1. LuCuGe (P6$_{3}$mc, hexagonal), spin polarization neglected: r²SCAN volume 18 Å³/atom
2. TiV$_{2}$B$_{2}$C (Cmmm, orthorhombic): GGA-PBE volume 10 Å³/atom
3. Bi$_{4}$Al$_{3}$I$_{13}$ (Cm, monoclinic): r2SCAN+D4 volume 44 Å³/atom
4. Pd$_{4}$Zn$_{3}$Al (P4/mmm, tetragonal): r²SCAN volume 14 Å³/atom
5. CuAuTe$_{4}$ (P2/c, monoclinic): r²SCAN volume 28 Å³/atom
6. LuRhI (P$\bar{3}$m1, trigonal): r2SCAN+rVV10 volume 28 Å³/atom
7. Ba$_{2}$NiMoO$_{6}$ (P$\bar{3}$m1, trigonal): r2SCAN+U volume 14 Å³/atom [experiment: Ba2NiMoO6 (Fm-3m): volume = 13.03 Å³/atom (diffraction)]
8. AsCl9 (C2/c): r2SCAN+D3 volume 30 Å³/atom
9. Cs$_{2}$Hg$_{5}$Br$_{2}$Cl$_{10}$ (C2/m, monoclinic): r2SCAN+rVV10 volume 30 Å³/atom
10. BaAgBi (P6$_{3}$/mmc, hexagonal): r2SCAN+rVV10 volume 33 Å³/atom [experiment: volume = 32.17 Å³/atom (293 K, diffraction)]
11. vacancy-ordered double perovskite Cs2PdCl6 (Fm-3m): GGA-PBE volume 33 Å³/atom
12. Ti2Ni5Pt (Cmcm): r²SCAN volume 12 Å³/atom
13. RbSb (P3$_{1}$21, trigonal): r2SCAN+rVV10 volume 44 Å³/atom [experiment: RbSb (P21/c): volume = 41.24 Å³/atom (293 K, diffraction)]
14. CrTiO$_{3}$ (P2/m, monoclinic): r2SCAN+U volume 11 Å³/atom
15. HfW$_{2}$Be$_{3}$ (P6/mmm, hexagonal): GGA-PBE volume 14 Å³/atom
16. CsLa2CuSe4 (Cmcm): r2SCAN+rVV10 volume 30 Å³/atom [experiment: volume = 29.83 Å³/atom (diffraction)]
17. LiPt$_{2}$O$_{3}$ (R$\bar{3}$m, rhombohedral): r²SCAN volume 14 Å³/atom
18. Ag$_{5}$F$_{3}$ (R32, rhombohedral): HSE volume 20 Å³/atom
19. Cs$_{2}$KCd$_{3}$P$_{3}$ (P4/nmm, tetragonal): r²SCAN volume 29 Å³/atom
20. AuTaS$_{3}$ (Cmcm, orthorhombic): r²SCAN volume 19 Å³/atom
21. antiperovskite Ba$_{3}$SnO (Pm$\bar{3}$m, cubic): r²SCAN volume 33 Å³/atom [experiment: volume = 32.34 Å³/atom (diffraction)]
22. L10 TiGa: r²SCAN volume 15 Å³/atom
23. Ac$_{2}$Pt$_{2}$In (P4/mbm, tetragonal): r²SCAN volume 27 Å³/atom
24. Cs$_{2}$HgPt$_{2}$Se$_{4}$ (Fmmm, orthorhombic): HSEsol volume 31 Å³/atom